Calculated properties

With SevenNet-0 (machine-learned potential), we obtain for orthorhombic MgZn5O6 [C222, orthorhombic] (+3% [001] uniaxial strain) a cell volume per atom of 12.5 Å3/atom.
Calculations on Zn2SSe [P-4m2] (+2% biaxial strain in the (001) plane) with LDA yield a cell volume per atom of 20.2 Å3/atom.
With AM05, we obtain for orthorhombic PdFe2 [Fmmm, orthorhombic] a cell volume per atom of 12.6 Å3/atom.
With rigid-ion Morse (force field), we obtain for orthorhombic ordered Ba0.5Ca0.5ZrO3 [Imm2, orthorhombic] a cell volume per atom of 14.0 Å3/atom.
With MACE-MPA-0+D3(BJ) (machine-learned potential), we obtain for trigonal In2CrO6 [P-31m, trigonal] (+1.5% [0001] uniaxial strain) a cell volume per atom of 11.9 Å3/atom.
Calculations on rhombohedral Ni2Cu3 [R-3m, rhombohedral] (+1% [0001] uniaxial strain) with PBEsol yield a cell volume per atom of 10.9 Å3/atom.
With PBEsol, we obtain for rhombohedral CaMgOS [R3m, rhombohedral] a cell volume per atom of 15.5 Å3/atom.
Calculations on CrTiN2 [P4/mmm] (-1% uniaxial strain along [001]) with PET-OMat-S (machine-learned potential) yield a cell volume per atom of 9.2 Å3/atom.
In the lab, unstrained MnRuAs (P-62m) shows a volume of 14.76 Å³/atom (diffraction). Calculations on hexagonal MnRuAs [P-62m, hexagonal] ((0001)-plane biaxial strain: -1%) with PBE yield a cell volume per atom of 14.7 Å3/atom.
Calculations on monoclinic ordered Ga0.5Al0.5As [Cm, monoclinic] with MACE-MPA-0+D3(BJ) (machine-learned potential) yield a cell volume per atom of 22.9 Å3/atom.
Calculations on HfZrMo2Si2 [Pmc21] (+0.8% biaxial strain in the (001) plane) with PBEsol yield a cell volume per atom of 16.5 Å3/atom.
Calculations on monoclinic Ge2Si5C5 [Cm, monoclinic] (at a pressure of 4 GPa) with PBE (remark: doubtful: the cells may differ in a second way, such as a distortion that only some of them made, so their differences needn't come from the stated change) yield a cell volume per atom of 12.9 Å3/atom.
Calculations on HfZrVN3 [I4mm] with PBEsol yield a cell volume per atom of 10.8 Å3/atom.
Calculations on orthorhombic ordered Cd0.2Hg0.8S0.2Se0.8 [Imm2, orthorhombic] with PBE yield a cell volume per atom of 29.8 Å3/atom.
Calculations on LaYTi2O6 [R32] (at 8 GPa) with MACE-MPA-0 (machine-learned potential) yield a cell volume per atom of 11.7 Å3/atom.
With PBEsol, we obtain for rhombohedral ordered Sc0.5In0.5N [R-3m, rhombohedral] ((0001)-plane biaxial strain: +0.75%) a cell volume per atom of 12.0 Å3/atom.
In the lab, unstrained ZnCO3 (R-3c) shows a volume of 9.39 Å³/atom (diffraction). Calculations on smithsonite (ZnCO3) [R-3c] (+1% uniaxial strain along [1-100]) with PET-MAD-S 1.6 (machine-learned potential) yield a cell volume per atom of 9.4 Å3/atom.
Calculations on trigonal MnFe2Ni9 [P-3m1, trigonal] (-1.5% [11-20] uniaxial strain) with PBEsol yield a cell volume per atom of 10.6 Å3/atom.
With LDA, we obtain for trigonal ordered Sn2.5Ge0.5C2 [P3m1, trigonal] a cell volume per atom of 17.6 Å3/atom.
Calculations on Na3Li3CdBr8 [C2/m] (-0.75% biaxial strain in the (100) plane) with PBEsol yield a cell volume per atom of 24.4 Å3/atom.
Measurements on unstrained CdO (Fm-3m) find a volume of 12.95 Å³/atom (diffraction). Calculations on wurtzite CdO [P63mc] (+2% biaxial strain in the (11-20) plane) with PBE+D3 yield a cell volume per atom of 16.9 Å3/atom.
Calculations on tetragonal RbCaCo4P4 [P4/mmm, tetragonal] with PBE yield a cell volume per atom of 17.1 Å3/atom.
Experimentally, unstrained ZrN (Fm-3m) has a volume of 11.99 Å³/atom (diffraction). Calculations on rocksalt zirconium mononitride [Fm-3m, cubic] ((001)-plane biaxial strain: +3%) with r2SCAN yield a cell volume per atom of 12.6 Å3/atom.
Calculations on monoclinic CdSnSi2O6 [C2/c, monoclinic] ((001)-plane biaxial strain: +1.2%) with SevenNet-l3i5 (machine-learned potential) yield a cell volume per atom of 13.6 Å3/atom.